Computed values

## tetragonal Cu2LiS4Sb (I-42m, No. 121), (213)-oriented surface
r2SCAN+rVV10 results
remark: may be polar
surface energy γ: 0.56 J/m^2

## BaHfSe2S (Pnma)
r2SCAN+rVV10 results
volume: 26.4 Å³ per atom

## monoclinic As2CaCoO7 (P21/c, No. 14)
r2SCAN+U results
net magnetic moment μ: 0.00 μB/atom

## monoclinic HgO4Zn3 (P21, No. 4)
r2SCAN+rVV10 results
calculated density: 7.40 g/cm^3
formation energy with respect to competing phases: 58 meV atom⁻¹
cohesive energy per atom: 3.43 eV/atom

## monoclinic Cd4GeS6 (Cc, No. 9)
hybrid DFT (HSE06) results
volume: 24.1 Å³ per atom
experiment: volume 23.06 Å³/atom (293 K, diffraction)

## hexagonal Ir3Ni2Th (P6/mmm, No. 191), (11-22)-oriented surface, no spin
DFT (r2SCAN) results
surface energy γ: 2.49 J/m^2

## Ga2Si3O9 (P-1)
DD-r2SCANH with spin-orbit coupling results
calculated band gap Eg: 7.43 eV

## SnTe (P213)
hybrid DFT (HSE06) results
calculated band gap Eg: 1.23 eV
experiment: SnTe (rock salt): band gap 0.18 eV (300 K, direct)

## icosahedral boron arsenide (AsB6)
DFT (r2SCAN) results
volume: 9.2 Å³ per atom

## Ti4(CN2)N4 (Immm), (015) surface
DFT (r2SCAN) results
work function φ: 3.89 eV

## rhombohedral CaLi2N4Zr2 (R-3m, No. 166), neutral N vacancy
DFT (r2SCAN) results
M_tot(with vacancy) − M_tot(pristine): 0.00 μ_B

## Rb5In4I9 (P4/mmm)
r2SCAN+rVV10 results
net magnetic moment μ: 0.00 μB/atom

## cubic La2O7Pt2 (Fd-3m, No. 227)
DFT-PBEsol results
bulk elastic modulus: 193 GPa

## tetragonal BeFe4SiTiW (I41md, No. 109), (211)-oriented surface, no spin
DFT (r2SCAN) results
remark: may be polar
surface energy γ: 3.61 J/m^2

## monoclinic B3In2O9Sc (C2/c, No. 15)
DFT (r2SCAN) results
net magnetic moment μ: 0.00 μB/atom

## triclinic O10SrV4 (P-1, No. 2)
r2SCAN+U results
bulk elastic modulus: 100 GPa

## La2Ir (I4/mmm), no spin
r2SCAN+rVV10 results
volume: 30.0 Å³ per atom

## triclinic Ca3Li6MgN8P2 (P1, No. 1)
DFT (r2SCAN) results
bulk elastic modulus: 82 GPa

## cubic Cl2InTl (P213, No. 198), (210)-oriented surface
r2SCAN+rVV10 results
surface energy γ: 0.29 J/m^2

## Be2SiO4 (P-1)
DFT (r2SCAN) results
calculated density: 2.96 g/cm^3
formation energy with respect to competing phases: 32 meV atom⁻¹
cohesive energy per atom: 6.36 eV/atom
experiment: Be2SiO4 (R-3): density 2.96 g/cm³

## cubic AsCu3 (Pm-3m, No. 221)
DFT (r2SCAN) results
calculated density: 8.66 g/cm^3
formation energy with respect to competing phases: 46 meV atom⁻¹
cohesive energy per atom: 3.60 eV/atom
density of states at the Fermi level: 0.28 per eV per atom
experiment: AsCu3 (hexagonal): density 8 g/cm³

## cubic AlCo (P213, No. 198), (201)-oriented surface
DFT (r2SCAN) results
surface energy γ: 2.22 J/m^2

## orthorhombic As2HfO7 (P212121, No. 19)
DFT (r2SCAN) results
enthalpy of formation: -2.04 eV/atom

## trigonal B14C6Mg3N8 (P-3, No. 147)
DFT (r2SCAN) results
calculated density: 2.31 g/cm^3
formation energy with respect to competing phases: 106 meV atom⁻¹
cohesive energy per atom: 6.39 eV/atom

## tetragonal AlCuSiTe4 (I-4, No. 82)
derived from a search for surface states (r2SCAN+rVV10) results
remark: may differ on a face or cut of like energy; a learned potential puts a cut that couldn't be used 0.05 J/m² lower
semilocal Eg(surface)/Eg(bulk): 0.00 %

## orthorhombic In4Pt2Sc5 (Pbam, No. 55), (010)-oriented surface
DFT (r2SCAN) results
surface energy γ: 1.39 J/m^2

## orthorhombic MnScSi (Pnma, No. 62)
DFT (r2SCAN) results
net magnetic moment μ: 0.00 μB/atom

## trigonal K2LaNO11Th5 (P-3m1, No. 164), (01-11)-oriented surface
DFT (r2SCAN) results
remark: a learned potential puts a cut that couldn't be used 0.15 J/m² lower
VBM depth below vacuum (semi-local functional): 4.10 eV
semi-local DFT electron affinity (EA): 0.90 eV

## tetragonal InLiMg2O4 (P4/mmm, No. 123)
r2SCAN+rVV10 results
net magnetic moment μ: 0.00 μB/atom

## TiMoAl2Si2 (C2)
DFT (r2SCAN) results
calculated density: 4.83 g/cm^3
cohesive energy per atom: 4.89 eV/atom
density of states at the Fermi level: 0.397 per eV per atom

## CsLa3Ni8Ge6As2 (P4/mmm)
DFT (r2SCAN) results
area-averaged γ of the equilibrium crystal shape (ECS): 0.65 J/m^2
area fraction of the dominant facet family in the Wulff shape: 58 %
flatness of the equilibrium crystal habit: 3.11
elongation of the equilibrium morphology: 1
sphericity of the Wulff shape: 0.75
formation energy ΔEf for a 5 nm crystallite: -0.511 eV/atom

## NiNb7S16 (P2/m)
r2SCAN+rVV10 results
remark: the magnetic order is undecided
net magnetic moment μ: 0.00 μB/atom